Simulation summary

1. W₂TaC₃ (P6̄m2): revPBE near-Fermi-level density of states (DOS, window half-width ≈ 0.2 eV) 0.345 states/eV per atom
2. Pt₂Cu₃ (P3̄m1): WC formation energy 0.15 eV per atom
3. antifluorite Na₂O, -1% uniaxial deformation along [001]: GGA-PBEsol mean atomic volume 14.1 Å³ per atom; vs experimental value: unstrained Na2O (Fm-3m): volume 14.25 Å³/atom (diffraction)
4. TiMoN (I41md): MACE-MPA-0 (machine-learned potential) mean atomic volume 12.2 Å³ per atom